First-principles data

Sn$_2$CsAsBr$_2$ in P-6m2, No. 187
functional: r2SCAN
minimum optical phonon frequency ω$_{min}$ at the Γ point (imaginary modes negative): 36.77 cm⁻¹

Al$_2$Ga$_2$CdMgO$_8$ in Imm2, No. 44, +1% uniaxial strain along [100]
functional: MS2
conduction-band effective mass: 0.28 m_e

rock-salt hafnium monocarbide, -2% uniaxial strain along [001]
functional: PBEsol
remark: without LO-TO splitting
maximum zone-center phonon frequency (no LO-TO splitting): 514 cm⁻¹

SbAlSeTe2, sheet
functional: PBEsol
average nearest-neighbor distance: 2.808 Å
vertical distance between the top and bottom atoms: 6.638 Å
unit-cell edge length a: 4.006 Å
⟨d$_{NN}$⟩ (Al site, 6-fold coordination): 2.750 Å

AlPtCoTi in P4mm, No. 99
functional: PBE
DOS within ~0.2 eV of E$_F$: 0.874 states/eV per atom
Fermi velocity averaged over the Fermi surface: 2.816 10⁵ m/s

copper indium diselenide in P-4m2, No. 115
functional: PBEsol+D3
remark: without LO-TO splitting
maximum zone-center phonon frequency (no LO-TO splitting): 223 cm⁻¹
experiment: CuInSe2 (I-42d): highest zone-centre phonon = 212 cm⁻¹ (unpolarised far-infrared reflectivity)

GaInO$_3$ in C2/m, No. 12
functional: r2SCAN
average volume per atom: 11.5 Å3/atom
experiment: GaInO3 (P63/mmc): volume = 11.42 Å³/atom (diffraction)

corundum-type indium(III) oxide, +2.4% biaxial strain in the (0001) plane
functional: PBE
minimum optical phonon frequency ω$_{min}$ at the Γ point (imaginary modes negative): 113.6 cm⁻¹